Simulation summary

1. ZrGe3O8 (No. 13), P2/c order with 25% unlike pairs: PBEsol volume 11.4 Å³ per atom
2. PdTe2 (No. 205): PBE lowest optical phonon at the zone centre (negative if imaginary) 57.68 cm⁻¹
3. SnPbGeSi (No. 25), -3% biaxial strain in the (001) plane: PBEsol volume 28.2 Å³ per atom
4. Sr2AgCrO4 (No. 123): PET-OMat-S (machine-learned potential) (remark: not the ground state) shear modulus (Hill average) 53.47 GPa, Young's modulus (Hill average) 135.4 GPa, elastic constant C11 247.2 GPa, elastic constant C12 103.2 GPa, elastic constant C13 24.62 GPa, elastic constant C33 138.0 GPa
5. AlBN2 (No. 156), at 8 GPa: mBJ computed smallest direct gap 6.257 eV
6. Ge5Sn7 (No. 156): PBE density 5.282 g/cm³, mean distance to the nearest neighbour 2.689 Å, lattice constant a 4.451 Å, lattice constant c 21.88 Å, mean distance from the Sn site to its 4 nearest neighbours 2.773 Å
7. rocksalt SnTe (No. 225): r2SCAN volume 32.3 Å³ per atom [experiment: volume = 31.45 Å³/atom (diffraction)]
8. Ta3VO10 (No. 6): WC volume 13.2 Å³ per atom
9. SiC (P3m1): PBE energy relative to the P63mc structure 0.98 meV/atom
10. TaIr2NiSi4 (Pm): PBE energy of formation -0.30 eV per atom
11. ordered Ga0.4Al0.6Sb (No. 8), -3% biaxial strain in the (001) plane: PET-OMat-S (machine-learned potential) energy relative to the unstrained cell 15.72 meV/atom, mean in-plane stress, positive in tension -2.822 GPa
12. InGa3Al2N6 (No. 115), +3% biaxial strain in the (001) plane: PBE volume 12.3 Å³ per atom
13. InAlO3 (No. 74), +2% biaxial strain in the (010) plane, other dimensions held: CHGNet 0.3.0+D3(BJ) (machine-learned potential) energy relative to the unstrained cell 11.43 meV/atom, mean in-plane stress, positive in tension 8.645 GPa
14. BiSeBr (No. 62), +1.6% uniaxial strain along [100], other dimensions held: HSE06@PBE computed smallest direct gap 2.330 eV [experiment: BiSeBr (Pnma): smallest direct gap = 1.54 eV (film, room-temperature photoluminescence peak)]
15. ordered Ga0.875Al0.125Sb (No. 115): HSE06@PBE computed smallest direct gap 0.839 eV
16. TiTaRu2 (No. 123): PBEsol energy of formation -0.52 eV per atom
17. TiPt2S2Se4, sheet, +2% uniaxial strain along a shortest lattice vector: SCAN (remark: doubtful) electron affinity 4.92 eV
18. ZnCdGeSiO6 (No. 146), +3% uniaxial strain along [0001]: PET-OMat-S (machine-learned potential) energy relative to the unstrained cell 0.582 meV/atom, uniaxial stress, positive in tension -0.344 GPa
19. TiAgCoAl (No. 47), on the lattice of TiRhCoAl: PBEsol mean distance to the nearest neighbour 2.550 Å, mean distance from the Ag site to its 8 nearest neighbours 2.565 Å
20. Ge2N2O (Imm2), -3% uniaxial strain along [010]: PBE+D3 computed band gap 2.73 eV
21. HfSSe (No. 156), +1% biaxial strain in the (0001) plane: PET-OMAD-S+D3(BJ) (machine-learned potential) lowest optical phonon at the zone centre (negative if imaginary) 112.8 cm⁻¹
22. MnPtSn (No. 131): r2SCAN energy of formation -0.51 eV per atom
23. ScSb3STe5 (R3m): MACE-MPA-0+D3(BJ) (machine-learned potential) bulk modulus 36 GPa
24. Zr3VO8 (No. 221), at 4 GPa: PBEsol net moment 0.08 μB per atom
25. CuInS2 (P63/mmc): PBEsol lowest optical phonon at the zone centre (negative if imaginary) 11.77 cm⁻¹
26. MgW (Cmmm), -2% biaxial strain in the (010) plane: PBEsol (remark: without LO-TO splitting) top optical phonon 322 cm⁻¹
27. Au3Cu3Sn5Bi (No. 156): PET-OMAD-S (machine-learned potential) (remark: without LO-TO splitting) top optical phonon 220 cm⁻¹
28. PbGeSi (P3m1): MACE-MPA-0 (machine-learned potential) volume 28.0 Å³ per atom
29. MnTiO2Br2 (No. 25), +1% uniaxial strain along [100]: LDA net moment 0.83 μB per atom
30. LaYAl2O6 (P4/mmm): r2SCAN energy of formation -3.57 eV per atom
31. PrRu2Si2 (I4/mmm): PBE+SOC net moment 0.42 μB per atom [experiment: saturation moment per atom = 0.538 μB (bulk magnetization)]
32. KLaSn2O6 (No. 123): PBE bulk modulus 142 GPa